Calculated properties

* tetragonal Sr2In (space group #139): PET-MAD-S 1.6 (machine-learned potential) mean atomic volume 41 Å3/atom
* rhombohedral Ba2Mg3Zn (space group #166): HSE06 mean atomic volume 32 Å3/atom
* hexagonal TiAl2 (space group #191): PET-OMat-S (machine-learned potential) mean atomic volume 16 Å3/atom [experiment: TiAl2 (Cmmm): volume = 16.09 Å³/atom (diffraction)]
* monoclinic Pt2Ge2TeS (space group #4), P = 5 GPa: AM05 mean atomic volume 18 Å3/atom